Computed values

Crystal, Space group, Case, Functional, Remark, Mean atomic volume [Å3/atom], measured
ZnTiPt2, Fm-3m, -, MACE-MPA-0 (machine-learned potential), -, 15.3, -
Fe2Co3Pt7Cu2, #99, -, SevenNet-0 (machine-learned potential), -, 13.7, -
CuIn5Se8, #111, -, DFT (PBE), -, 29.1, -
HfVO4, I-4m2, -, CHGNet 0.3.0 (machine-learned potential), -, 12.9, -
EuPt2As2, #129, -, PBE+U, -, 20.3, -
beta-silicon nitride, -, (11-20) in-plane biaxial strain of -0.8%, DFT (PBEsol), -, 10.4, unstrained Si3N4 (P63/m): volume = 10.42 Å³/atom (diffraction)
GeSi5N8, #82, (110) in-plane biaxial strain of +2%, SevenNet-l3i5+D3(BJ) (machine-learned potential), -, 10.1, -
rock-salt niobium carbide, #225, -, DFT (PBEsol), -, 11.1, volume = 11.16 Å³/atom (diffraction)
FeCo3Si2O8, #74, -, PBE+U, -, 10.2, -
NiTe (nickel(II) telluride), #166, -, DFT (LDA), -, 18.9, NiTe (P63/mmc): volume = 18.15 Å³/atom (diffraction)
Hf2TiSnO8, #111, -, MACE-MPA-0 (machine-learned potential), -, 11.0, -
Cr2Si, #164, (11-20) in-plane biaxial strain of -0.8%, PET-OMat-S (machine-learned potential), -, 11.8, -
BiSbSe2Te, #160, -, PET-OMat-S+D3(BJ) (machine-learned potential), -, 29.0, -
SnSi2O6, #21, at a pressure of 3 GPa, PBEsol+U, -, 15.4, -
RuTiS4, #65, at a pressure of 2.5 GPa, PET-OMat-S (machine-learned potential), -, 18.2, -
HfTa2NbC4, #8, (001) in-plane biaxial strain of -0.75%, DFT (PBEsol), -, 11.1, -
C15 HfZn2, -, -, DFT (PBEsol), -, 15.8, volume = 16.34 Å³/atom (diffraction)
Sn2S3Se, Ima2, +2% biaxial strain in the (001) plane, DFT (PBEsol), -, 24.7, -
HfTiO4 (hafnium titanate), #30, (001) in-plane biaxial strain of -1.2%, RPBE, -, 11.7, -
Ga2PAs, C2/m, -, revPBE, -, 23.7, -
HfPdNi, Pnma, at 10 GPa, CHGNet 0.3.0 (machine-learned potential), doubtful: it relaxed to a cell whose proportions differ from the given one's by over 8%, 14.9, -
Sc2RuFeO6, #146, -, DFT (r2SCAN), -, 11.0, -
Ag2PdP2O7, C2/c, -1% biaxial strain in the (010) plane, DFT (LDA), -, 12.7, "unstrained Ag2PdP2O7 (C2/c): volume = 13.71 Å³/atom (293 K, diffraction)"
AgCuIn4, I422, -, DFT (PBE), -, 21.8, -
SnGe2Te3, #1, -, optB88-vdW, -, 31.1, -
27R-SiC, R3m, +1.6% uniaxial strain along [11-20], Vashishta (force field), -, 10.4, "unstrained SiC (27-layer polytype, R3m): volume = 10.34 Å³/atom (diffraction)"
Cr3Co3Ge2, #187, -, MACE-MPA-0 (machine-learned potential), -, 11.6, -
rhombohedral aluminum fluoride, -, -, PET-OMAD-S (machine-learned potential), -, 11.2, volume = 10.90 Å³/atom (diffraction)
Mg2TiGeO6, #146, (0001) in-plane biaxial strain of -0.8%, DFT (PBE), -, 10.2, -
WSi, #65, -, DFT (PBEsol), -, 14.2, -
ScGaN2, #156, -, DFT (r2SCAN), -, 13.0, -
B2 BePd, -, -, SevenNet-0 (machine-learned potential), -, 11.4, volume = 11.13 Å³/atom (diffraction)